Formula  Space group  Case  Theory  Remark  Result  expt.
manganese gallium germanide (MnGaGe)  P4/nmm  -3.6% equibiaxial strain in (100), other strain components zero  PET-OMat-S (machine-learned potential)  -  min. optical phonon freq. at Γ (imag. as negative) 87.33 1/cm  -
CoNiB2  Amm2  -  DFT-r2SCAN  -  electron-phonon coupling constant λ 0.356; electron mean free path (EMFP) at room temperature 6.106 nm  -
strontium calcium indium oxide (Sr₂CaInO)  P4/mmm  -  DFT-PBEsol  -  bulk modulus 45 GPa  -
barium aluminum sulfide (BaAl₂S₄)  I422  -  PET-OMat-S (machine-learned potential)  -  min. optical phonon freq. at Γ (imag. as negative) 45.43 1/cm  -
LiNbIrTl intermetallic  F-43m  -  DFT (LDA)  -  volume 15.6 Å^3/atom  -
Ti₄Fe intermetallic  I4/m  -  EAM (force field)  -  bulk modulus 118 GPa  -
L12 NbRh₃  -  -3% equibiaxial strain in (110)  DFT-r2SCAN  -  theoretical E_gap 0.00 eV  -
CaNi₂PdZn₂ intermetallic  P-3m1  -  DFT-r2SCAN  -  min. optical phonon freq. at Γ (imag. as negative) 92.89 1/cm  -
ordered Cs₀.₇₅Rb₁.₂₅Se  Pm  -  DFT-PBEsol  doubtful  hole effective mass m_h* harmonically averaged over directions 1.600 m_0  -
Ag2CuPS4  I-4  -  rSCAN  doubtful: it includes the strain energy of another functional's geometry  ΔE_f -0.31 eV atom⁻¹  -
Cl2 H5 N1  Imm2  -  rVV10  -  Hill-averaged shear modulus G_H 5.49 GPa; modulus of elasticity (Hill average) 14.87 GPa; VRH Poisson's ratio 0.355  -
S1 Te1 V1  R-3m  -  rVV10  -  density of electronic states g(E) within roughly 0.2 eV on either side of the Fermi level 0.839 states/eV per atom; electron spin polarization in an energy window around E_F 75.73 %; Hill-averaged shear modulus G_H 15.58 GPa; modulus of elasticity (Hill average) 40.02 GPa; elastic constant C11 68.78 GPa; elastic constant C12 29.94 GPa  -
NbCuZn₂ intermetallic  P4/mmm  -  HISS  -  density of electronic states g(E) within roughly 0.2 eV on either side of the Fermi level 0.279 states/eV per atom; Fermi velocity averaged over the Fermi surface 8.071 10⁵ m/s  -
Cs2 S1 Sb2 Se1 Te2  P1  -  DD-RSH-CAM  -  theoretical minimum direct band gap 2.506 eV  -
SiCl3  R-3  at 8 GPa  HSE06+BSE  -  electron–hole binding energy of the lowest direct excitonic state 1.063 eV; lowest bright exciton energy 5.113 eV; n(589 nm) with excitonic effects 2.002  -
niobium boride (Nb₃B₄)  Immm  -  HSE12s  -  theoretical E_gap 0.00 eV  band gap = 0 eV (metallic, no gap)
LiZrPdAl intermetallic  F-43m  -  vdW-DF-cx  -  elastic constant C44 98.82 GPa; VRH Poisson's ratio 0.255; polycrystalline longitudinal elastic wave velocity v_l 5.982 km s⁻¹; transverse sound velocity v_t of the polycrystalline aggregate 3.429 km s⁻¹; Debye temperature Θ_D from the average sound velocity 450.9 K  -
Ir2Si  P-62m  -  MS2  -  theoretical E_gap 0.00 eV  -
HfZr3C  Pm-3m  -  TM  -  density of electronic states g(E) within roughly 0.2 eV on either side of the Fermi level 1.182 states/eV per atom  -
C2 Ge1 Si4 Sn5  Cm  -  vdW-DF-cx  -  theoretical E_gap 0.00 eV  -
ordered CdSe₀.₅Te₀.₅  P3m1  -  HISS  -  volume 31.6 Å^3/atom  -
In1 O4 P1  I4₁/amd  -  vdW-DF  -  ΔE_f -1.89 eV atom⁻¹  -
In2Ga3BAs6  Pmm2  -  PET-OMat-S (machine-learned potential)  -  ΔE_f -0.11 eV atom⁻¹  -
zirconium nitride (Zr₃N₄)  R-3m  -  PET-OMAD-S (machine-learned potential)  -  volume 12.0 Å^3/atom  Zr3N4 (I-43d): volume = 10.94 Å³/atom (diffraction)